At the r²SCAN level, BaCu2Si (space group Pmmn) shows a cell volume per atom of 21.1 Å3/atom. According to PBEsol+D3(BJ), the (110) surface of AuSnSb2 (space group I-42d) (4.5 Å film) (remark: doubtful: it includes the strain energy of another functional's geometry) has an E$_{surf}$ of 0.71 J/m2. At the HSE level, a neutral Mn-site vacancy (V$_{\mathrm{Mn}}$) (6-fold site) in Mn$_7$CdO$_{12}$ (space group Im$\bar{3}$, No. 204) (40-site supercell) shows a mean density of states in a window of roughly ±0.4 eV centred on E$_F$ of 0.085 states/eV per atom, a spin polarization near E$_F$ of 100 %, a total spin moment m$_s$ of the cell of 47 Bohr magnetons and a highest spin moment of any atom of 3.509 Bohr magnetons. At the rVV10 level, Li incorporated on the Mo sublattice (Li$_{\mathrm{Mo}}$) in molybdenite (molybdenum disulphide) (space group P6$_3$/mmc, No. 194) (1 of 8 replaced) (remark: doubtful) shows a ΔE$_{sub}$ of 3.87 eV. At the EAM (force field) level, AuAg$_4$ (space group R$\bar{3}$m, No. 166) (remark: without LO-TO splitting) shows a top zone-centre optical mode of 164 cm⁻¹. At the GGA-PBEsol level, a neutral Zn-on-Ga antisite (Zn$_{\mathrm{Ga}}$) in Ir$_2$ZnGa (space group P4/mmm, No. 123) (32-site supercell) shows a mean density of states in a window of roughly ±0.4 eV centred on E$_F$ of 0.356 states/eV per atom. According to HLE17, Y$_4$In$_2$O (space group I4/mmm, No. 139) has a mean density of states in a window of roughly ±0.4 eV centred on E$_F$ of 0.635 states/eV per atom. According to GGA-PBEsol, Li incorporated on the Ga sublattice (Li$_{\mathrm{Ga}}$) in Ti$_6$Ga$_2$As (space group P$\bar{6}$2m, No. 189) (doped with 25% lithium) has a mean density of states in a window of roughly ±0.4 eV centred on E$_F$ of 1.042 states/eV per atom. According to HSE, the (110) Y$_3$Te$_2$Se surface (space group I4/mmm, No. 139) (11.8-Å-thick slab) (remark: doubtful: it includes the strain energy of another functional's geometry) has an E$_{surf}$ of 0.34 J/m2. According to HSE, Pd$_2$AuZn (space group Fm$\bar{3}$m, No. 225) (remark: doubtful: it includes the strain energy of another functional's geometry) has an enthalpy of formation of -0.46 eV/atom. According to PET-OMat-S (machine-learned potential), the (11$\bar{2}$0) Ta$_2$WN$_3$ surface (space group P$\bar{6}$m2, No. 187) (4.4-Å-thick slab) has an E$_{surf}$ of 2.30 J/m2. At the HSE level, AgAlS2 (space group P3m1) shows a K$_0$ of 82 GPa. According to LDA, the (101) Co$_5$Ga$_4$Al surface (space group P4/mmm, No. 123) (11.1-Å-thick slab) (remark: doubtful) has a spin polarization near E$_F$ of -30.46 %. At the r²SCAN level, the (001) Y$_2$AgSe surface (space group Cmcm, No. 63) (6.2-Å-thick slab) shows a theoretical energy gap of 0.00 eV. At the HISS+SOC level, the (010) Mg$_2$CdHgSe$_4$ surface (space group Cm, No. 8) (8.6-Å-thick slab) shows an E$_{vac}$ − E$_{VBM}$ of 6.72 eV. At the PET-OMat-S (machine-learned potential) level, a neutral N-site vacancy (V$_{\mathrm{N}}$) (site 6 of 7) in YSc$_5$InN$_7$ (space group Cm, No. 8) (28-atom simulation cell, with respect to the elemental phases) shows a ΔE$_f$ of 1.98 eV. According to GGA-PBEsol, Fe incorporated on the vanadium sublattice (Fe$_{\mathrm{V}}$) (8-fold site) in V$_5$Si$_3$ (pentavanadium trisilicide) (space group P6$_3$/mcm, No. 193) (1 of 20 replaced) has a mean density of states in a window of roughly ±0.4 eV centred on E$_F$ of 0.954 states/eV per atom, a spin polarization near E$_F$ of 0.97 %, a total spin moment m$_s$ of the cell of 2.082 Bohr magnetons and a highest spin moment of any atom of 0.405 Bohr magnetons. At the HSE level, a neutral H interstitial defect (H$_{\mathrm{i}}$) in YPt$_9$Ga$_2$ (space group P4/mmm, No. 123) (24-site supercell) shows a mean density of states in a window of roughly ±0.4 eV centred on E$_F$ of 0.395 states/eV per atom. According to r²SCAN+SOC, Bi substituting for Sb in PtSbSe (space group P213) (1 in 16) has a mean density of states in a window of roughly ±0.4 eV centred on E$_F$ of 0.407 states/eV per atom. At the HSE level, Hg substituting for In in AuIn (space group P63/mmc) (1 in 16) shows a mean density of states in a window of roughly ±0.4 eV centred on E$_F$ of 0.364 states/eV per atom. According to r²SCAN+SOC, the (11$\bar{2}$0) SrLaCu$_2$Sb$_2$ surface (space group P$\bar{3}$m1, No. 164) (8.8-Å-thick slab) has a mean density of states in a window of roughly ±0.2 eV centred on E$_F$ of 0.303 states/eV per atom. At the r²SCAN level, La$_3$YCu$_4$S$_4$Te$_4$ (space group P1, No. 1) shows a theoretical energy gap of 0.68 eV. According to WC+SOC, Ga substituting for Mg in MgCuP (space group P63/mmc) (25% Ga) has a mean density of states in a window of roughly ±0.4 eV centred on E$_F$ of 0.195 states/eV per atom. At the PBEsol+D3(BJ) level, a 2D sheet of GaSe (gallium selenide) (space group C2/m, No. 12) (number of layers: 2) shows a theoretical energy gap of 1.68 eV. As measured, GaSe (single tetralayer (Se-Ga-Ga-Se), P-6m2) has an optical gap of 3.3 eV (monolayer, cathodoluminescence). According to HISS, Sn incorporated on the Ge sublattice (Sn$_{\mathrm{Ge}}$) in GeSi$_8$C (space group Cm, No. 8) (1 of 4 replaced) (remark: doubtful: the cell isn't fully relaxed) has a theoretical widest DOS gap near the Fermi level E$_F$ of 0.551 eV and a theoretical energy separation between the highest filled and lowest empty states of 0.551 eV. According to vdW-DF-cx, the (001) surface of Ca3Mg4 (space group I4/mmm) (14.7 Å film) has an electron work function of 1.57 eV. At the HSE level, I incorporated on the Se sublattice (I$_{\mathrm{Se}}$) in Rh$_2$AgSe$_4$ (space group I4$_1$/amd, No. 141) (1 of 16 replaced) shows a mean density of states in a window of roughly ±0.4 eV centred on E$_F$ of 0.367 states/eV per atom. At the GGA-PBEsol level, the (11$\bar{2}$0) Co$_3$Pt$_2$NiSi$_3$ surface (space group P3m1, No. 156) (5.7-Å-thick slab) shows a magnetization M of 0.24 μB/atom. According to r²SCAN, Mg incorporated on the In sublattice (Mg$_{\mathrm{In}}$) (site 2 of 3) in In$_3$Ga$_2$Al$_3$As$_8$ (space group P222, No. 16) (1 of 6 replaced) has a theoretical widest DOS gap near the Fermi level E$_F$ of 1.125 eV and a theoretical energy separation between the highest filled and lowest empty states of 0.000 eV. At the GGA-PBEsol level, a neutral O vacancy in quadruple perovskite SrFe4Cu3O12 (space group Im-3) (40-atom cell) shows a mean density of states in a window of roughly ±0.4 eV centred on E$_F$ of 0.558 states/eV per atom, a spin polarization near E$_F$ of -21.07 %, a total spin moment m$_s$ of the cell of 18.49 Bohr magnetons and a highest spin moment of any atom of 2.275 Bohr magnetons. At the r²SCAN level, C incorporated on the N sublattice (C$_{\mathrm{N}}$) in MgSc$_2$InN (space group P4/mmm, No. 123) (1 of 8 replaced) shows a mean density of states in a window of roughly ±0.4 eV centred on E$_F$ of 0.263 states/eV per atom. At the LAK level, the (010) face of ZrTiO$_4$ (zirconium titanate) (space group P2/c, No. 13) (15.4-Å-thick slab) shows a conduction band minimum below the vacuum level of 4.69 eV.